Calculated properties

Within HSE06, CsBeAs (C2/m) is found to have a computed band gap E_g of 2.20 eV.
tetragonal Zr₂AgAs₄ (P-4m2, No. 115) was studied in HSE12s+SOC, where its computed band gap E_g equals 0.00 eV.
Within HSE06, tetragonal Rb₂PbF₂Cl₂ (I4/mmm, No. 139) (on the lattice of Cs2PbF2Cl2) is found to have a computed band gap E_g of 4.63 eV.
Within r²SCAN, orthorhombic Mo₆B₃C (Amm2, No. 38) (-0.5% biaxial strain in the (001) plane) is found to have a computed band gap E_g of 0.00 eV.
trigonal Tl₂Ga₂S₃Te (P3m1, No. 156) (at 2 GPa) was studied in evGW0@r2SCAN, where its computed band gap E_g equals 0.68 eV.
Within r²SCAN, hexagonal TiNiSb (P6₃mc, No. 186) is found to have a computed band gap E_g of 0.00 eV.
Within LDA, cubic Laves phase ZrCo₂ (-0.8% uniaxial strain along [001]) is found to have a computed band gap E_g of 0.00 eV.
Experiment gives Ga2Te5 (I4/m) a smallest direct gap of 1.36 eV (film, optical absorption corrected for scattering). tetragonal digallium pentatelluride (Ga₂Te₅) (I4/m, No. 87) (+2.4% uniaxial strain along [001], other dimensions held) was studied in DD-r2SCANH+SOC, where its computed band gap E_g equals 1.58 eV.